hexagonal Hf3O [P6_322, no. 182] was studied in PBEsol, where its volume per atom equals 16.6 Å³ per atom.

Within PET-OMat-S+D3(BJ) (machine-learned potential), zinc-blende gallium monoarsenide is found to have a volume per atom of 23.0 Å³ per atom. Measurements on it find a volume of 22.59 Å³/atom (diffraction).